the Cr-Ga compound Cr₃Ga (space group #225) was studied in r2SCAN, where its mean atomic volume equals 13.6 Å3/atom. Experiment gives Cr3Ga (Pm-3n) a volume of 12.58 Å³/atom (diffraction).